DFT results

* rhombohedral ZIS, +1.5% biaxial strain in the (0001) plane: PET-OMAD-S+D3(BJ) (machine-learned potential) (remark: without LO-TO splitting) highest zone-center phonon 363 cm⁻¹
* Mg2Ti3 (R-3m), -1.6% biaxial strain in the (0001) plane: r2SCAN strain normal to the (0001) plane 1.269 %
* TaO (R-3m), at 16 GPa: MACE-MPA-0 (machine-learned potential) (remark: without LO-TO splitting) highest zone-center phonon 415 cm⁻¹
* AuCuAl2O4 (P-6m2): TASK electron effective mass 0.84 electron masses
* YPdAs (P-6m2): r2SCAN density of states within about 0.2 eV of the Fermi level 0.349 states/eV per atom, mean Fermi velocity 4.897 10⁵ m/s, Drude plasma energy (mean over directions) 3.675 eV, Drude plasma energy (in the basal plane) 3.628 eV, Drude plasma energy (along c) 3.768 eV, resistivity times mean free path, ρλ (mean over directions) 21.74 10⁻¹⁶ Ω m²
* MnBa2H7 (Cm), on the lattice of Ba2ReH7: HSE06 calculated smallest direct gap 2.803 eV
* ordered HfSe1.5Te0.5 (P3m1), -1.5% uniaxial strain along [1-100]: r2SCAN+D3(BJ) lattice constant a 3.761 Å, lattice constant c 12.78 Å, density 7.587 g/cm³, mean distance to the nearest neighbour 2.690 Å, shortest distance from Te to its first shell of neighbours 2.859 Å, longest distance from Te to its first shell of neighbours 2.875 Å
* InPdCa2 (P4/mmm): PBEsol bulk modulus 48 GPa
* GaMgTlCl6 (P312): LDA formation energy -1.5 eV per atom
* MgGeP2O8 (C2/m), +2% uniaxial strain along [001], other dimensions held: B3PW91 calculated smallest direct gap 5.859 eV
* MnHf2N (Cmcm): r2SCAN density of states within about 0.2 eV of the Fermi level 0.407 states/eV per atom, spin polarisation near the Fermi level -16.99 %, largest spin moment on one atom 3.871 μB
* orthorhombic antimony triselenide, -3% biaxial strain in the (100) plane: HSE06+D3 lowest optical phonon at the zone centre (negative if imaginary) 12.03 cm⁻¹
* Sn2CN4 (Aea2), +2.4% uniaxial strain along [001]: PBEsol (remark: without LO-TO splitting) highest zone-center phonon 2159 cm⁻¹
* Cs2Na2HgAs2 (R-3m): LDA calculated band gap 0.8 eV
* Zr2IClBr4 (Pm): HSE06+D3(BJ) volume 30 Å³ per atom
* Ga2CuAuTe2Se2 (C2): r2SCAN+SOC volume 26 Å³ per atom
* HfCoAl5 (P4/mmm): PBEsol elastic constant C33 249.5 GPa, elastic constant C44 72.57 GPa, Poisson's ratio (Hill average) 0.227, longitudinal speed of sound in a polycrystal 6.370 km/s, transverse speed of sound in a polycrystal 3.786 km/s, elastic Debye temperature 498.9 K
* Al3BN4 (P-43m), +1% biaxial strain in the (110) plane: r2SCAN density 3.279 g/cm³, mean distance to the nearest neighbour 1.746 Å, shortest distance from B to its first shell of neighbours 1.658 Å, longest distance from B to its first shell of neighbours 1.679 Å, strain normal to the (110) plane -0.451 %
* Fr6O2IBr (P-6m2): r2SCAN+D4 calculated band gap 1.7 eV
* CrB-type AlHf (Cmcm): PBEsol phonon-limited resistivity at 300 K 28 μΩ cm
* CdPb2TeO6 (Fm-3m): MACE-MPA-0 (machine-learned potential) (remark: without LO-TO splitting) highest zone-center phonon 719 cm⁻¹
* InZnMg (F-43m): HSE06 volume 22 Å³ per atom
* RuGe2 (C2/m), at 15 GPa: r2SCAN+SOC volume 14 Å³ per atom
* Ba2Mg2P2O (I4/mmm): PBE0 calculated band gap 1.7 eV
* ZnBeSi2Sb3P (P1): HISS calculated band gap 1.4 eV
* Rb2H2Se (C2/c), on the lattice of Rb2H2Te: DD-RSH-CAM calculated smallest direct gap 4.838 eV
* CrAu2O2 (P-3m1), on the lattice of Ag2CrO2: r2SCAN mean distance to the nearest neighbour 2.070 Å, mean distance from the Au site to its first shell of neighbours 2.234 Å
* Li2O (lithium oxide) (Fm-3m): r2SCAN (remark: without LO-TO splitting) highest zone-center phonon 546 cm⁻¹; vs experiment: highest zone-centre phonon 520 cm⁻¹ (antifluorite, powder, Raman spectroscopy)
* Mo2SiGe (P2/m): PBEsol mean distance from the Mo site to its 12 nearest neighbours 2.801 Å
* K2PdSe2 (Immm): PBEsol density 4.330 g/cm³, mean distance to the nearest neighbour 2.818 Å, lattice constant a 3.755 Å, lattice constant b 7.264 Å, lattice constant c 9.633 Å, mean distance from the Se site to its 2 nearest neighbours 2.476 Å
* NbTiC (Cm): HSE06 formation energy -0.7 eV per atom
* GaLuCsF7 (Amm2): SevenNet-0 (machine-learned potential) lowest optical phonon at the zone centre (negative if imaginary) 52.14 cm⁻¹